Simulation summary

RbLaO2 [R-3m] (at 5 GPa) was studied in AM05, where its average volume per atom equals 18.4 A^3/atom. When RbLaO2 (R-3m) at ambient pressure is measured, the volume is 19.82 Å³/atom (diffraction).
fluorite-type PtSn2 [Fm-3m] (-3% uniaxial strain along [111]) was studied in MACE-MPA-0 (machine-learned potential), where its average volume per atom equals 23.4 A^3/atom. In the lab, unstrained PtSn2 (Fm-3m) shows a volume of 22.25 Å³/atom (diffraction).
cubic NiYSb [F4̄3m] was studied in DFT-PBEsol, where its average volume per atom equals 20.5 A^3/atom. When it is measured, the volume is 20.96 Å³/atom (diffraction).
Li2PdO2 [Immm] was studied in DFT-PBEsol, where its average volume per atom equals 10.3 A^3/atom. Experimentally, it has a volume of 10.41 Å³/atom (diffraction).
Within GFN1-xTB (tight binding), c-boron arsenide ((111) plane strained biaxially by -1.2%) is found to have an average volume per atom of 12.8 A^3/atom. Measurements on unstrained BAs (F-43m) find a volume of 13.63 Å³/atom (diffraction).
trigonal silicon carbide [P3m1] was studied in DFT-PBE, where its average volume per atom equals 10.5 A^3/atom. Measurements on SiC (51-layer polytype, R3m) find a volume of 10.34 Å³/atom (diffraction).
Within DFT-PBEsol, trigonal ditantalum boride [P3̄m1] is found to have an average volume per atom of 14.3 A^3/atom. Experiment gives Ta2B (I4/mcm) a volume of 13.56 Å³/atom (diffraction).
cubic beryllium telluride [F4̄3m] was studied in DFT-r2SCAN, where its average volume per atom equals 22.6 A^3/atom.